{"formula": "Nb3CoAl3Ga2", "sg": "P-62m, hexagonal", "xc": "MACE-MPA-0 (machine-learned potential)", "remark": "without LO-TO splitting", "highest zone-center phonon frequency [cm-1]": 340}
{"formula": "TiSnS4", "sg": "P3m1", "case": "-1% biaxial strain in the (0001) plane", "xc": "PET-OMat-S+D3(BJ) (machine-learned potential)", "remark": "without LO-TO splitting", "highest zone-center phonon frequency [cm-1]": 382}
{"formula": "K2Na2ThS4", "sg": "C2/m, monoclinic", "xc": "r²SCAN", "remark": "without LO-TO splitting", "highest zone-center phonon frequency [cm-1]": 295}
{"formula": "wurtzite GaP", "sg": "P6_3mc, hexagonal", "case": "pressure: 1 GPa", "xc": "r²SCAN", "remark": "without LO-TO splitting", "highest zone-center phonon frequency [cm-1]": 380, "experimental value": "GaP (zinc blende, F-43m) at ambient pressure: highest zone-centre phonon 367 cm⁻¹ (Raman spectroscopy)"}